Calculated properties

When Li_{Al} in hexagonal aluminium diboride (space group P6/mmm, hexagonal) (1 in 24) is calculated with optB88-vdW, the density of states within about 0.4 eV of the Fermi level is 0.115 states/eV per atom.

When monoclinic BeCuGaSe3 (space group Cm, monoclinic) is calculated with r²SCAN, the mean electron effective mass is 0.16 m_e.

We ran MACE-MPA-0 (machine-learned potential) on a neutral Ru-on-Nb antisite in Nb2RuIr9 (space group P4/mmm) (48-atom cell, from the pure elements) and found that its formation energy is 2.44 eV.

When Pb_{Al} in rhombohedral Mo3Co3Al2 (space group R32, rhombohedral) (1 in 8) is calculated with r2SCAN+rVV10, the substitution energy is 2.29 eV.

When hexagonal Ag2PdSn (space group P-6m2, hexagonal) is calculated with PET-OMAD-S (machine-learned potential), the lowest optical phonon at the zone centre (negative if imaginary) is 40.06 cm⁻¹.

When In2Sb2Se3Te3 (space group C2/m) is calculated with HSE06+D3(BJ), the density of states within about 0.2 eV of the Fermi level is 0.240 states/eV per atom.

When H_{i}^{0} in rhombohedral Na2LiIrCl6 (space group R3, rhombohedral) (40-atom cell) is calculated with v2-sregTM, the theoretical widest gap near the Fermi level is 1.816 eV and the theoretical gap between filled and empty levels is 0.535 eV.

When Hf3VN (space group Cmcm) is calculated with r²SCAN, the density of states within about 0.4 eV of the Fermi level is 0.977 states/eV per atom, the shear modulus (Hill average) is 70.05 GPa, the Young's modulus (Hill average) is 183.4 GPa, the Poisson's ratio (Hill average) is 0.309, the longitudinal speed of sound in a polycrystal is 4.575 km/s and the transverse speed of sound in a polycrystal is 2.405 km/s.

We ran r2SCAN+D3(BJ) on CdHg4Se2S3 (space group C2) (remark: doubtful: it includes the strain energy of another functional's geometry) and found that its formation energy is -0.33 eV/atom.

We ran HSE on Li_{i}^{0} in monoclinic InGa5P6 (space group Pm, monoclinic) (24-atom cell) and found that its theoretical widest gap near the Fermi level is 1.999 eV and its theoretical gap between filled and empty levels is 0.000 eV.

When cubic Mn2CoGe (space group F-43m, cubic) is calculated with vdW-DF2 (remark: doubtful), the density of states within about 0.4 eV of the Fermi level is 0.921 states/eV per atom, the spin polarisation near the Fermi level is 45.50 % and the largest spin moment on one atom is 2.931 μB.

We ran rMS-RPBEl on Ta_{Re} in double perovskite Ba2CaReO6 (space group I4/m, tetragonal) (1 in 4) (remark: doubtful: it includes the strain energy of another functional's geometry) and found that its substitution energy is -5.47 eV.

We ran r2SCAN+SOC on Au_{Zn}^{0} in trigonal Zr3PtNiAuZn3 (space group P3, trigonal) (27-atom cell) and found that its density of states within about 0.4 eV of the Fermi level is 0.570 states/eV per atom.

We ran r²SCAN on Ti7FeIn4N4 (space group P-3m1) (middle pair) (remark: doubtful: the cell, or its vacuum, may be too small for this result) and found that its interaction energy of the pair (negative for attraction) is -0.072 eV.

We ran WC on Bi_{Sr} in cubic strontium titanium trioxide (1 in 8) (remark: doubtful: it includes the strain energy of another functional's geometry) and found that its substitution energy is 5.64 eV.

When Bi substituting for Si (site 1 of 3) in HP2-SiS2 (space group P21/c) (1 in 12) is calculated with MGGAC, the theoretical widest gap near the Fermi level is 2.221 eV and the theoretical gap between filled and empty levels is 0.000 eV.

When the (110) surface of Mg2ZnS2Se (space group Cmc21) (6.0 Å film) is calculated with vdW-DF-cx (remark: doubtful: it includes the strain energy of another functional's geometry), the surface energy is 0.64 J/m2.

When orthorhombic AuGaSe2(010) (space group Pna21, orthorhombic) (4.3 Å film) is calculated with r²SCAN, the ionization energy is 5.97 eV.

We ran SCAN+rVV10 on cubic ordered Hf0.5Ti0.5Cr2 (space group F-43m, cubic) and found that its density of states within about 0.4 eV of the Fermi level is 0.670 states/eV per atom.

When Ga_{Al} (next to 3 Al and 5 Au) in orthorhombic Sr2Au5Al5 (space group Pmmm, orthorhombic) (1 in 10) is calculated with TPSS, the density of states within about 0.4 eV of the Fermi level is 0.374 states/eV per atom.

When the (101) surface of Nb4CrSi3 (space group I4/mcm) (4.4 Å film) is calculated with GGA-PBEsol, the density of states within about 0.2 eV of the Fermi level is 0.829 states/eV per atom.

We ran GW (G₀W₀@HSE06) on S substituting for Se (next to 4 Zn) in CdZn3Se4 (space group P-4m2) (1 in 16) and found that its theoretical widest gap near the Fermi level is 2.371 eV and its theoretical gap between filled and empty levels is 2.371 eV. Experimentally, CdZn3Se4 (alloy, F-43m) has a band gap of 2.46 eV (film, 15 K, photoluminescence).

We ran r²SCAN on Sn_{Hf} (6-fold site) in monoclinic HfGeSiN4 (space group Cm, monoclinic) (1 in 4) (remark: doubtful) and found that its substitution energy is 4.32 eV.

When Rh4CoAl5 (space group P4/mmm) is calculated with HSE, the theoretical band gap is 0.00 eV.